Relaxed structures from a DFT study of Au on La's site in LaAlO3 (R-3c)

They can include metastable forms and reference structures, such as a clean host or a free molecule. Learned potentials proposed many of the starting structures, and made any amorphous part.

A periodic cell (Al40AuLa39O120, charge -3, atomic moments summing to 0.7 μB), relaxed in r2SCAN:
200
Lattice="-2.6844 -4.6495 13.1107 8.0532 7.7492 8.7405 -13.4219 1.5498 4.3702" pbc="T T T"
Al 0 0.002 0.019
La -5.374 0.004 3.278
O -2.929 0.001 3.276
Au 0.003 0 3.277
O 1.467 2.531 3.274
Al -2.665 1.545 4.364
Al -8.057 1.55 4.37
La -2.602 -1.504 5.4
O -9.442 0.882 5.448
La -0.001 3.008 5.399
O -6.781 0.633 5.456
O -4.115 0.921 5.463
O -7.882 3.094 5.471
La -5.354 3.09 5.46
O -2.56 3.115 5.48
O 2.856 3.111 5.456
O -1.483 0.716 5.594
O 1.363 0.934 5.6
Al 0.004 0 6.536
Al 2.677 4.641 6.548
Al -10.749 0.013 6.562
Al -5.355 -0.001 6.551
O -6.619 -0.917 7.646
O -9.295 -0.672 7.631
La -8.078 1.55 7.647
La -2.677 1.553 7.644
O -1.26 4.013 7.649
O 4.103 4.001 7.636
O -1.262 -0.9 7.673
O -3.945 -0.632 7.652
O -10.666 1.548 7.651
O -0.147 1.545 7.684
O -5.515 1.553 7.652
O 1.427 3.734 7.653
O -9.297 3.772 7.668
O -3.95 3.755 7.662
O -6.626 4.02 7.653
La 5.375 6.197 7.652
Al -8.053 -1.548 8.743
Al -2.682 -1.543 8.732
Al -10.75 3.085 8.737
Al -5.367 3.103 8.744
Al 0.008 3.1 8.738
O 6.565 7.043 9.698
O -1.418 -2.459 9.826
O -4.11 -2.177 9.825
La -10.807 0.048 9.774
O -7.878 0.006 9.828
La -5.362 0.01 9.83
O -2.525 0.014 9.831
La 0 -0.003 9.818
O -4.106 2.202 9.845
O 1.264 2.186 9.849
O -6.778 2.467 9.843
O -1.419 2.479 9.848
La -8.065 4.64 9.831
O -5.208 4.653 9.839
La -2.687 4.651 9.834
O 0.17 4.65 9.83
La 2.703 4.654 9.836
O -1.415 6.822 9.816
O 3.93 6.831 9.83
O 1.26 7.117 9.824
O -9.44 2.216 9.855
O -13.286 -0.095 9.966
Al -5.368 -3.098 10.929
Al -8.05 1.549 10.929
Al -2.685 1.557 10.929
Al -5.368 6.201 10.931
Al 0.001 6.198 10.919
Al 5.388 6.208 10.929
O -3.948 -3.744 11.984
O -10.901 -1.557 12.029
La -2.686 -1.552 12.019
La -13.425 -1.543 12.015
La -8.05 -1.547 12.019
O -5.53 -1.547 12.018
O -0.166 -1.545 12.014
O -9.313 0.634 12.018
O -3.954 0.649 12.008
O 1.424 0.628 12.021
O -6.631 0.91 12.02
O -1.261 0.922 12.021
La -10.734 3.097 12.016
O -8.192 3.097 12.037
La -5.372 3.116 12.035
O -2.849 3.104 12.025
La 0.002 3.103 12.019
O 2.515 3.095 12.028
O -6.63 5.292 12.021
O -1.264 5.281 12.01
O 4.068 5.29 11.995
O -3.944 5.561 12.014
O 1.409 5.56 12.021
O -0.157 7.749 12.003
O -5.518 7.756 11.985
La -2.687 7.754 12.022
O -12.007 0.905 12.055
Al -10.735 -0.004 13.108
Al -5.369 0.003 13.11
Al 0.002 -0.009 13.113
Al -8.049 4.653 13.114
Al -2.691 4.654 13.117
Al 2.688 4.658 13.112
O -2.553 -3.002 14.068
O -4.007 8.364 14.069
La -10.739 -3.098 14.201
O -7.878 -3.096 14.199
O -9.469 -0.919 14.195
O -4.096 -0.868 14.184
O -12.149 -0.643 14.223
O -6.789 -0.623 14.212
O -1.416 -0.615 14.205
O -10.569 1.544 14.213
La -2.686 1.534 14.211
La -8.05 1.557 14.214
O -5.212 1.569 14.193
O 0.177 1.556 14.197
La 2.695 1.551 14.201
O -6.791 3.746 14.215
O -1.416 3.729 14.201
O 3.949 3.732 14.2
O -9.473 4.012 14.214
O -4.11 4.029 14.208
O 1.266 4.024 14.206
O -7.931 6.194 14.183
O -2.505 6.187 14.204
La -0.011 6.211 14.209
O 2.864 6.199 14.202
La -5.29 -3.137 14.263
La -5.373 6.287 14.268
Al -8.051 -1.553 15.294
Al -2.687 -1.569 15.3
Al -13.424 -1.549 15.305
Al -10.734 3.097 15.303
Al -5.364 3.107 15.298
Al 0.01 3.102 15.296
O -14.697 -2.457 16.355
O -9.337 -2.457 16.377
O -4.062 -2.267 16.385
O -12.012 -2.189 16.402
O -6.672 -2.188 16.409
La -10.749 -0.015 16.398
O -8.225 0.002 16.388
La -5.35 -0.022 16.39
O -2.817 0.026 16.372
La 0.005 0 16.386
O -6.637 2.191 16.387
O -1.245 2.192 16.394
O -9.324 2.456 16.398
O -3.937 2.453 16.383
O 1.438 2.472 16.378
O -5.502 4.62 16.413
La -2.679 4.644 16.391
O -0.145 4.641 16.396
La -8.035 4.676 16.389
La 2.702 4.664 16.378
O 5.212 4.652 16.387
O -3.9 6.762 16.388
O -6.744 6.917 16.39
Al -8.054 1.549 17.48
Al -2.676 1.54 17.482
Al 2.689 1.554 17.475
Al -5.368 6.219 17.477
La -13.496 -1.602 18.636
O -12.162 0.621 18.57
O -6.8 0.641 18.578
O -1.431 0.621 18.575
O -9.479 0.91 18.572
O -4.11 0.919 18.57
O 1.256 0.92 18.559
O -7.899 3.09 18.583
La -5.371 3.112 18.564
O -2.508 3.093 18.578
La 0.009 3.101 18.572
O 2.843 3.106 18.558
O -4.097 5.265 18.572
O 1.262 5.289 18.576
O -6.777 5.524 18.594
O -1.42 5.576 18.578
Al -10.74 -0.002 19.665
Al -5.366 0.002 19.665
Al -8.048 4.653 19.669
Al -2.679 4.658 19.663
La -2.678 1.536 20.743
O -10.883 1.563 20.746
O 1.421 3.73 20.745
O -5.525 1.549 20.755
O -0.163 1.549 20.75
La -8.05 1.551 20.759
O -9.309 3.741 20.758
O -3.939 3.728 20.757
O -6.631 4.003 20.769
O -1.256 4.021 20.759
Al -5.364 3.096 21.848
Al 0.01 3.106 21.851
O -9.476 2.184 22.935
O -6.786 2.452 22.934
O -5.197 4.64 22.949
La -8.049 4.651 22.958

A periodic cell (Al40AuLa39O120, charge -1, atomic moments summing to 0.9 μB), relaxed in r2SCAN:
200
Lattice="-2.6844 -4.6495 13.1107 8.0532 7.7492 8.7405 -13.4219 1.5498 4.3702" pbc="T T T"
Al -0.019 0.007 0.021
La -5.373 0.018 3.278
O -2.92 0.019 3.26
O -1.329 2.296 3.276
O 1.438 2.539 3.302
Al -2.654 1.54 4.354
Al -8.067 1.558 4.38
La -2.652 -1.497 5.433
La -0.022 3.041 5.412
O -6.796 0.638 5.465
O -1.455 0.684 5.536
O -9.489 0.948 5.5
O -4.112 0.916 5.462
O -7.87 3.106 5.457
La -5.351 3.096 5.451
O -2.552 3.111 5.473
O 2.887 3.109 5.467
O 1.318 0.97 5.58
Al 0.002 0.021 6.537
Al -5.362 0.001 6.552
Al 2.678 4.648 6.554
O -6.625 -0.91 7.649
O -1.255 -0.931 7.638
O -3.943 -0.63 7.645
La -8.024 1.564 7.649
O -5.529 1.555 7.648
La -2.681 1.559 7.637
O -9.333 3.7 7.628
O 1.425 3.729 7.648
La 5.369 6.208 7.649
O -9.306 -0.587 7.661
Au -13.209 1.163 7.656
O -0.172 1.539 7.689
O -11.017 1.559 7.659
O -3.958 3.751 7.652
O -6.644 4.015 7.66
O -1.269 4.014 7.654
O 4.106 4.03 7.667
Al -8.053 -1.539 8.743
Al -2.685 -1.546 8.733
Al -5.367 3.107 8.744
Al 0 3.101 8.739
Al -10.777 3.11 8.751
O 6.559 7.091 9.726
O -1.425 -2.464 9.832
O -4.114 -2.174 9.824
O -13.24 -0.001 9.834
La -10.739 0.011 9.837
O -7.874 -0.005 9.844
La -5.361 0.003 9.836
O -2.517 0.01 9.823
La -0.005 -0.002 9.823
O -9.467 2.162 9.793
O -4.106 2.195 9.835
O 1.262 2.188 9.841
O -6.784 2.464 9.838
La -8.058 4.648 9.832
La -2.685 4.649 9.833
O -5.209 4.654 9.838
O 0.171 4.657 9.825
La 2.69 4.65 9.834
O -1.433 6.833 9.841
O 3.918 6.811 9.832
O 1.246 7.13 9.834
O -1.421 2.482 9.853
Al -5.371 -3.096 10.928
Al -8.055 1.549 10.921
Al 2.678 1.547 10.925
Al -2.685 1.556 10.926
Al -5.371 6.203 10.924
Al -0.001 6.2 10.925
Al 5.375 6.238 10.916
O -3.94 -3.732 11.986
O -10.906 -1.553 12.02
La -8.041 -1.553 12.026
La -13.425 -1.545 12.032
O -5.534 -1.542 12.013
La -2.691 -1.55 12.029
O -0.168 -1.55 12.02
O -9.323 0.636 12.008
O -3.955 0.643 12.004
O 1.418 0.635 12.019
O -12.013 0.896 12.031
O -6.638 0.925 12.029
O -1.267 0.918 12.023
La -10.751 3.096 12.018
O -8.23 3.107 12.002
La -5.369 3.1 12.023
O -2.857 3.102 12.026
La 0.001 3.098 12.017
O 2.526 3.103 12.019
O -6.632 5.29 12.023
O -1.254 5.267 12.009
O 4.141 5.279 12.033
O -3.943 5.569 12.018
O 1.433 5.57 12.014
O -0.183 7.743 12.037
O -5.519 7.751 12.005
La -2.692 7.756 12.01
Al -10.741 -0.003 13.111
Al -5.371 0.003 13.111
Al -0.004 -0.004 13.113
Al -8.055 4.65 13.114
Al -2.681 4.651 13.111
Al 2.695 4.656 13.113
O -2.546 -3.051 14.135
La -10.741 -3.097 14.204
O -7.881 -3.099 14.205
O -9.472 -0.915 14.192
O -4.1 -0.888 14.187
O -12.158 -0.642 14.216
O -6.793 -0.625 14.21
O -1.42 -0.633 14.207
O -10.578 1.546 14.206
La -8.056 1.546 14.203
La -2.688 1.528 14.206
La 2.68 1.547 14.207
O -5.199 1.561 14.2
O 0.164 1.553 14.203
O -6.795 3.72 14.186
O -1.423 3.73 14.202
O 3.931 3.723 14.21
O -9.473 4.01 14.211
O -4.111 4.035 14.214
O 1.259 4.021 14.198
O -7.877 6.183 14.241
La -5.381 6.21 14.203
O -2.487 6.21 14.182
La 0.011 6.203 14.2
O 2.85 6.2 14.205
O -4.103 8.361 14.181
La -5.311 -3.113 14.255
Al -8.056 -1.551 15.293
Al -2.693 -1.583 15.314
Al -13.428 -1.55 15.307
Al -5.378 3.105 15.294
Al 0.002 3.105 15.293
Al -2.682 7.728 15.294
O -14.686 -2.474 16.387
O -9.337 -2.465 16.375
O -12.011 -2.19 16.397
O -6.662 -2.175 16.407
La -10.749 -0.009 16.398
O -8.235 0.003 16.388
La -5.358 -0.02 16.383
O -2.846 0.032 16.37
La -0.012 0.009 16.39
O -6.644 2.188 16.38
O -1.261 2.201 16.394
O -9.325 2.464 16.393
O -3.959 2.482 16.4
O 1.426 2.474 16.382
La -8.081 4.631 16.387
La -2.663 4.615 16.388
O 5.204 4.646 16.392
O -5.583 4.665 16.381
O -0.16 4.667 16.38
La 2.694 4.659 16.386
O -3.877 6.706 16.383
O -6.589 7.212 16.383
Al -8.058 1.548 17.479
Al -2.687 1.546 17.485
Al 2.68 1.552 17.48
Al -5.353 6.182 17.483
La -13.486 -1.554 18.608
O -12.163 0.629 18.569
O -6.797 0.646 18.573
O -1.429 0.621 18.567
O -9.479 0.925 18.583
O -4.114 0.92 18.574
O 1.255 0.927 18.573
O -7.891 3.108 18.568
La -5.377 3.089 18.573
O -2.517 3.096 18.581
La 0.005 3.099 18.579
O 2.844 3.105 18.564
O -4.131 5.264 18.592
O 1.255 5.281 18.573
O -6.809 5.599 18.551
O -1.432 5.572 18.569
Al -10.749 -0.007 19.663
Al -5.371 0.001 19.666
Al -2.688 4.648 19.669
Al -8.056 4.662 19.66
La -2.684 1.538 20.749
O -6.624 4.024 20.744
O -10.912 1.543 20.763
La -8.06 1.549 20.754
O -5.534 1.554 20.755
O -0.18 1.555 20.753
O -9.313 3.727 20.756
O -3.938 3.725 20.769
O 1.421 3.73 20.753
O -1.256 4.027 20.758
Al -5.37 3.1 21.847
Al 0.001 3.104 21.854
O -9.48 2.184 22.941
O -6.796 2.467 22.933
O -5.212 4.652 22.94
La -8.06 4.653 22.956

A periodic cell (Al40AuLa39O120, charge +1, atomic moments summing to 0.9 μB), relaxed in r2SCAN:
200
Lattice="-2.6844 -4.6495 13.1107 8.0532 7.7492 8.7405 -13.4219 1.5498 4.3702" pbc="T T T"
O -2.893 0.009 3.231
Au 0.357 0.616 3.279
O 1.537 2.66 3.281
O -1.131 2.062 3.389
Al -8.049 1.539 4.375
Al -2.688 1.478 4.398
O 1.1 0.799 5.222
O -9.507 0.89 5.443
O -4.175 0.884 5.399
O -6.826 0.599 5.48
O -7.93 3.059 5.506
La -5.367 3.085 5.46
O -2.539 3.064 5.476
La -0.024 3.144 5.521
O -1.563 0.585 5.603
O 2.8 3.001 5.584
Al -0.06 -0.042 6.533
Al -5.369 -0.016 6.553
Al -2.687 4.643 6.554
Al 2.683 4.643 6.569
O -11.067 1.6 7.536
O -0.062 1.595 7.545
O -3.932 -0.625 7.644
La -7.995 1.523 7.639
La -2.688 1.533 7.648
O -5.495 1.575 7.604
O -6.606 4.034 7.641
O -1.248 4.022 7.643
La 5.366 6.185 7.648
O -6.625 -0.869 7.708
O -9.331 -0.548 7.672
O -9.271 3.729 7.711
O -3.924 3.766 7.697
O 1.432 3.808 7.715
O 4.111 4.04 7.679
O -1.222 -0.861 7.775
Al -2.688 -1.564 8.735
Al -5.368 3.089 8.743
Al 0.003 3.093 8.742
Al -10.682 3.15 8.752
O -1.441 2.378 9.749
O 6.568 6.979 9.694
O -4.127 -2.264 9.772
La -10.801 -0.042 9.809
La -5.378 -0.017 9.838
La -0.002 -0.01 9.825
O -9.569 2.093 9.805
O 1.248 2.154 9.834
O -6.84 2.408 9.762
La -8.026 4.646 9.847
La -2.684 4.638 9.832
La 2.683 4.638 9.847
O -1.432 6.798 9.824
O 3.92 6.78 9.828
O 1.239 7.048 9.779
O -1.457 -2.504 9.854
O -7.919 -0.056 9.904
O -2.59 -0.059 9.909
O -4.142 2.145 9.853
O -5.249 4.589 9.897
O 0.11 4.593 9.896
O -13.343 -0.127 9.975
Al -5.369 -3.107 10.942
Al -8.07 1.532 10.919
Al -2.688 1.543 10.925
Al -5.367 6.191 10.924
Al -0.008 6.187 10.927
Al 5.38 6.209 10.927
O -10.864 -1.51 11.945
O -5.496 -1.502 11.944
O -0.095 -1.505 11.943
O -8.2 3.141 11.929
O -2.807 3.135 11.949
O -5.503 7.807 11.894
La -8.051 -1.555 12.02
La -2.685 -1.538 11.959
O -1.239 0.941 12.009
O -11.959 0.971 11.951
O -6.608 0.952 12.021
La -5.369 3.097 12.018
La 0.005 3.102 12.016
O 2.57 3.125 11.962
O -3.941 5.585 12.03
O 1.434 5.566 12.019
La -2.69 7.739 12.018
La 2.672 7.73 12.022
O -0.135 7.779 11.975
O -3.91 -3.672 12.082
O -9.286 0.681 12.092
O -3.918 0.675 12.111
O 1.443 0.688 12.089
La -10.723 3.104 12.075
O -6.628 5.339 12.071
O -1.253 5.329 12.065
O 4.133 5.307 12.078
Al -10.742 -0.01 13.089
Al -5.372 -0.026 13.118
Al -0.001 -0.006 13.1
Al -8.05 4.634 13.114
Al -2.685 4.643 13.107
Al 2.686 4.635 13.12
Al -5.368 9.223 13.135
O -12.195 -0.698 14.11
O -6.822 -0.693 14.133
O -1.477 -0.732 14.084
O -9.493 3.926 14.143
O -4.116 3.932 14.147
O 1.244 3.942 14.149
O -4.081 8.232 14.068
La -5.367 -3.176 14.229
O -9.502 -0.954 14.212
O -4.135 -1.043 14.231
La -8.059 1.522 14.191
La 2.684 1.537 14.2
La -2.694 1.568 14.185
O -6.804 3.664 14.172
O -1.43 3.683 14.179
O 3.92 3.694 14.211
La -5.384 6.207 14.228
La -0.008 6.185 14.202
La 5.388 6.182 14.174
O -7.926 -3.158 14.269
O -10.642 1.494 14.252
O -5.229 1.471 14.284
O 0.111 1.487 14.274
O -7.932 6.114 14.302
O -2.512 6.121 14.272
O 2.803 6.148 14.26
O -2.537 -3.299 14.445
Al -13.428 -1.553 15.291
Al -8.038 -1.572 15.291
Al -2.664 -1.479 15.285
Al -10.746 3.083 15.303
Al -5.377 3.091 15.29
Al -0.008 3.104 15.293
Al -2.741 7.709 15.269
O -8.159 0.016 16.337
O -2.871 0.037 16.32
O -5.529 4.689 16.311
O -0.145 4.704 16.314
O 5.257 4.686 16.322
O -11.975 -2.163 16.379
O -6.541 -2.163 16.362
La -10.722 0.001 16.373
La -5.413 0.037 16.399
La 0.045 0.084 16.392
O -6.631 2.235 16.445
O -1.266 2.238 16.439
O -9.312 2.452 16.381
O -3.955 2.496 16.413
O 1.42 2.486 16.412
La -8.073 4.61 16.39
La -2.688 4.635 16.389
La 2.688 4.651 16.391
O -3.911 6.798 16.436
O -6.635 7.106 16.393
O -14.678 -2.362 16.503
O -9.274 -2.43 16.457
Al -8.066 1.535 17.486
Al -2.697 1.549 17.486
Al 2.693 1.544 17.49
Al -5.361 6.21 17.48
Al -0.015 6.199 17.486
La -13.368 -1.546 18.517
O -9.501 0.849 18.51
O 1.25 0.827 18.516
O -4.115 0.853 18.529
O -6.824 5.471 18.485
O -1.445 5.499 18.512
O -12.186 0.6 18.583
O -6.805 0.607 18.573
O -1.429 0.588 18.552
O -7.953 3.041 18.634
La -5.382 3.095 18.582
La -0.009 3.101 18.588
O -4.129 5.226 18.567
O 1.242 5.237 18.569
O -2.552 3.04 18.651
O 2.819 3.037 18.665
Al -10.73 -0.012 19.665
Al -8.066 4.641 19.665
Al -2.689 4.641 19.668
O -10.865 1.581 20.697
O -5.489 1.579 20.7
O -0.132 1.598 20.684
La -8.048 1.55 20.761
La -2.688 1.558 20.772
O -9.309 3.791 20.824
O -3.937 3.792 20.83
O 1.442 3.786 20.828
O -6.627 4.021 20.755
O -1.252 4.039 20.77
La -5.38 6.181 20.765
Al -5.373 3.085 21.855
Al -0.003 3.09 21.856
O -9.485 2.132 22.921
O -6.802 2.38 22.876
La -8.056 4.632 22.949
La -2.688 4.636 22.946
O -5.275 4.59 23.026

A periodic cell (Al16AuLa15O48, charge +2), relaxed in HSE06:
80
Lattice="-5.3688 3.0997 8.7405 -5.3688 -3.0997 -8.7405 0 -6.1993 8.7405" pbc="T T T"
Al -5.368 -3.098 -8.72
Au -5.365 -3.097 -4.689
O -5.013 -4.531 -3.357
O -6.788 -2.68 -3.355
O -4.298 -2.072 -3.359
Al -5.367 -3.1 -1.963
O -6.578 -4.108 -1.074
O -3.89 -3.641 -1.073
O -5.631 -1.553 -1.069
La -5.348 -6.273 -1.044
La -8.128 -1.529 -1.042
La -2.626 -1.491 -1.041
Al -8.046 -4.669 0.028
Al -2.671 -4.635 0.028
Al -5.387 0.002 0.028
O -5.152 -7.674 0.932
O -9.442 -0.991 0.94
O -1.509 -0.617 0.938
O -4.138 -5.211 1.075
O -7.82 -3.103 1.071
O -4.147 -0.974 1.077
O -6.836 -5.644 1.225
La -5.37 -3.1 1.175
O -2.426 -3.091 1.22
O -6.835 -0.557 1.225
Al -5.301 -6.278 2.18
Al -8.155 -1.568 2.181
Al -2.646 -1.452 2.182
O -3.82 -6.735 3.203
O -9.293 -2.623 3.204
O -2.992 0.053 3.213
O -6.34 -7.51 3.334
O -5.55 -4.698 3.326
La -2.702 -4.662 3.251
La -8.052 -4.625 3.253
O -3.895 -2.465 3.32
O -6.659 -2.147 3.319
O -1.061 -1.729 3.339
O -8.701 -0.059 3.34
La -5.348 -0.006 3.254
Al -2.7 -7.695 4.327
Al -10.684 -3.111 4.327
Al -2.719 1.51 4.329
Al -5.368 -3.1 4.389
O -7.799 -6.255 5.404
O -1.419 -3.615 5.402
O -6.893 0.585 5.409
O -2.527 -6.203 5.458
La -5.385 -6.061 5.511
O -9.485 -4.003 5.465
O -4.091 -3.978 5.489
O -6.767 -3.768 5.489
La -7.924 -1.612 5.511
La -2.802 -1.631 5.508
O -5.248 -1.548 5.48
O -4.092 0.918 5.469
Al -8.052 -4.659 6.559
Al -2.678 -4.643 6.558
Al -5.378 0.001 6.559
O -9.317 -5.595 7.567
O -3.951 -5.587 7.641
O -1.235 -5.272 7.567
O -8.231 -3.09 7.646
O -3.927 -0.631 7.643
O -5.552 1.559 7.576
O -6.642 -5.284 7.674
La -5.365 -3.096 7.729
O -2.841 -3.115 7.677
O -6.624 -0.91 7.669
La -8.092 -4.658 9.824
La -2.664 -4.68 9.826
O -5.153 -4.641 9.826
O -6.815 -2.513 9.831
O -4.135 -2.139 9.833
La -5.353 0.029 9.822
Al -5.369 -3.099 10.913
O -6.607 -4.114 12.001
O -3.875 -3.67 12.003
O -5.625 -1.525 12.007
La -5.369 -3.104 14.212

A periodic cell (Al16AuLa15O48, charge +1, net moment 1 μB), relaxed in HSE06:
80
Lattice="-5.3688 3.0997 8.7405 -5.3688 -3.0997 -8.7405 0 -6.1993 8.7405" pbc="T T T"
Au -4.932 -2.346 -5.466
Al -5.378 -6.165 -4.392
O -4.277 -2.271 -3.55
O -5.314 -4.762 -3.158
O -6.936 -2.514 -3.138
Al -5.436 -3.135 -2.214
La -5.385 -6.185 -1.157
O -3.898 -3.677 -1.196
O -5.437 -1.5 -1.185
La -8.061 -1.568 -1.095
O -6.573 -3.974 -0.957
La -2.66 -1.559 -1.034
Al -5.356 0.001 0.003
O -4.188 -5.368 0.949
O -9.444 -1.066 0.947
O -1.464 -0.785 0.966
O -6.856 -5.724 1.107
O -2.643 -3.167 1.135
La -5.366 -3.052 1.071
O -4.114 -0.919 1.087
O -6.802 -0.692 1.052
O -7.879 -3.197 1.187
O -5.194 -7.941 1.36
Al -5.398 -6.074 2.122
Al -8.115 -1.587 2.15
Al -2.648 -1.542 2.201
O -8.392 0.095 3.143
O -5.563 -4.593 3.178
O -2.858 0.006 3.233
O -3.861 -6.691 3.274
La -8.109 -4.614 3.271
La -2.606 -4.517 3.275
O -9.301 -2.474 3.316
O -3.988 -2.409 3.308
O -1.349 -2.341 3.274
O -6.673 -2.076 3.321
La -5.307 -0.033 3.279
O -6.456 -7.221 3.406
Al -5.388 -3.088 4.367
Al -2.683 1.476 4.399
O -4.111 -4.081 5.42
O -1.419 -3.873 5.414
O -6.797 -3.811 5.397
La -8.118 -1.608 5.442
La -2.658 -1.559 5.427
O -6.895 0.498 5.443
O -4.195 0.876 5.362
O -7.935 -6.239 5.498
O -9.474 -4.024 5.462
O -5.221 -1.615 5.547
O -2.552 -6.312 5.599
La -5.408 -6.123 5.56
Al -8.055 -4.639 6.547
Al -5.378 -0.011 6.548
Al -2.676 -4.654 6.575
O -2.811 -3.03 7.542
O -5.52 1.618 7.507
O -6.615 -5.262 7.644
O -8.148 -3.051 7.577
La -5.333 -3.038 7.645
O -3.912 -0.58 7.645
O -9.315 -5.46 7.734
O -3.934 -5.484 7.712
O -1.232 -5.216 7.745
O -6.584 -0.851 7.748
Al -2.686 -1.565 8.742
Al -8.058 -1.547 8.715
Al -5.363 3.022 8.764
La -7.964 -4.646 9.729
O -4.154 -2.231 9.743
La -2.699 -4.737 9.849
O -5.267 -4.693 9.891
O -6.846 -2.502 9.871
La -5.388 0.016 9.863
Al -5.346 -3.112 10.922
O -3.828 -3.719 11.968
O -5.458 -1.56 11.982
O -6.561 -4.018 12.111
Al -7.927 -4.614 13.168
La -5.327 -3.075 14.219

A periodic cell (Al16AuLa15O48), relaxed in HSE06:
80
Lattice="-5.3688 3.0997 8.7405 -5.3688 -3.0997 -8.7405 0 -6.1993 8.7405" pbc="T T T"
Au -4.984 -3.765 -5.467
Al -8.011 -1.564 -4.394
O -5.197 -4.434 -3.55
O -6.833 -2.307 -3.139
O -4.076 -2.009 -3.124
Al -5.355 -3.032 -2.214
O -6.594 -4.099 -1.195
O -3.929 -3.858 -1.206
La -5.377 -6.22 -1.051
La -8.034 -1.552 -1.141
La -2.683 -1.546 -1.097
O -5.513 -1.647 -0.932
Al -5.382 -0.006 0.006
O -5.321 -7.631 0.945
O -7.931 -2.992 0.922
O -1.588 -0.571 0.931
O -2.557 -3.054 1.029
O -6.785 -5.422 1.144
O -4.109 -5.266 1.084
La -5.342 -3.129 1.085
O -6.915 -0.526 1.127
O -4.205 -0.876 1.205
O -9.661 -0.815 1.357
Al -2.677 -1.486 2.148
Al -5.379 -6.243 2.204
Al -7.994 -1.637 2.177
O -1.091 -2.075 3.117
O -3.913 -6.833 3.217
O -6.54 -2.203 3.17
O -6.697 -7.001 3.274
La -7.982 -4.768 3.272
O -5.44 -4.664 3.331
La -2.723 -4.688 3.274
O -9.153 -2.754 3.275
O -3.82 -2.503 3.315
La -5.317 0.013 3.274
O -2.862 -0.029 3.333
O -8.389 -0.095 3.428
Al -2.743 -7.724 4.4
Al -5.336 -3.096 4.368
O -2.505 -6.093 5.343
La -5.393 -6.222 5.419
O -8.018 -6.132 5.405
O -6.825 -3.704 5.441
O -1.453 -3.568 5.421
O -5.264 -1.505 5.379
La -2.672 -1.482 5.428
La -7.992 -1.584 5.52
O -6.811 0.687 5.519
O -4.118 0.922 5.467
O -4.139 -3.956 5.559
O -9.551 -3.925 5.63
Al -2.673 -4.641 6.543
Al -8.056 -4.666 6.582
Al -5.356 -0.019 6.55
O -6.582 -5.386 7.533
O -1.188 -5.347 7.48
O -3.906 -5.637 7.644
La -5.334 -3.163 7.645
O -6.602 -0.97 7.645
O -3.924 -0.75 7.557
O -9.263 -5.641 7.745
O -8.131 -3.179 7.736
O -2.784 -3.194 7.757
O -5.434 1.469 7.757
Al -8.046 -1.572 8.741
Al -2.67 -1.557 8.71
Al -0.065 -6.177 8.763
O -5.24 -4.592 9.731
La -5.375 -0.073 9.776
La -8.126 -4.63 9.865
La -2.658 -4.641 9.876
O -6.802 -2.395 9.911
O -4.116 -2.141 9.852
Al -5.39 -3.127 10.922
O -6.663 -4.144 11.974
O -3.983 -3.82 11.963
O -5.566 -1.639 12.121
Al -5.324 -0.094 13.112
La -5.358 -3.143 14.211

A periodic cell (Al16AuLa15O48, charge -1, net moment 1 μB), relaxed in HSE06:
80
Lattice="-5.3688 3.0997 8.7405 -5.3688 -3.0997 -8.7405 0 -6.1993 8.7405" pbc="T T T"
Au -5.136 -3.545 -5.439
Al -8.015 -1.565 -4.381
Al -2.732 -1.545 -4.357
O -5.138 -4.634 -3.301
O -6.816 -2.427 -3.212
O -4.051 -2.101 -3.132
Al -5.364 -3.078 -2.196
La -5.374 -6.21 -1.07
O -6.628 -4.066 -1.14
La -8.053 -1.551 -1.102
La -2.686 -1.547 -1.084
O -3.959 -3.732 -1.049
O -5.59 -1.566 -1.035
Al -8.047 -4.655 -0.003
Al -5.369 0.002 0.014
Al -0.016 -0.003 0.023
O -5.205 -7.71 1.033
O -1.492 -0.64 0.994
O -6.777 -5.568 1.059
O -4.09 -5.291 1.118
O -7.805 -3.085 1.067
La -5.347 -3.126 1.092
O -2.475 -3.125 1.136
O -9.478 -0.976 1.063
O -4.132 -0.961 1.098
O -6.815 -0.562 1.155
Al -5.379 -6.243 2.208
Al -8.043 -1.583 2.18
Al -2.669 -1.512 2.179
O -5.551 -4.604 3.248
O -6.71 -7.006 3.267
O -3.952 -6.748 3.331
La -8.018 -4.715 3.282
La -2.723 -4.666 3.289
O -9.243 -2.637 3.256
O -3.897 -2.474 3.302
O -6.614 -2.109 3.311
O -1.205 -2.052 3.281
O -8.397 0.002 3.297
La -5.344 0.021 3.274
O -2.926 0.027 3.257
Al -5.357 -3.096 4.382
La -5.39 -6.263 5.435
O -2.442 -6.186 5.449
La -2.652 -1.499 5.445
O -6.781 0.585 5.404
O -7.887 -6.194 5.484
O -9.514 -4.057 5.48
O -4.128 -4.075 5.453
O -6.81 -3.711 5.467
O -1.449 -3.656 5.454
La -8.038 -1.556 5.472
O -5.156 -1.573 5.494
O -4.095 0.906 5.477
Al -8.058 -4.655 6.568
Al -2.69 -4.65 6.551
Al -5.363 -0.014 6.553
O -3.939 -5.615 7.631
O -1.247 -5.251 7.627
O -8.255 -3.101 7.638
O -6.64 -0.931 7.633
O -5.557 1.548 7.617
O -9.308 -5.596 7.66
O -6.626 -5.262 7.67
La -5.36 -3.127 7.654
O -2.897 -3.111 7.656
O -3.951 -0.616 7.685
Al -8.049 -1.567 8.749
O -5.122 -4.648 9.831
O -6.778 -2.511 9.793
La -5.369 -0.012 9.828
La -8.115 -4.663 9.86
La -2.62 -4.67 9.873
O -4.098 -2.143 9.876
Al -5.382 -3.111 10.922
O -6.677 -4.082 11.962
O -5.634 -1.551 12.017
O -4.001 -3.713 12.072
Al -5.353 -0.037 13.116
La -5.354 -3.132 14.218
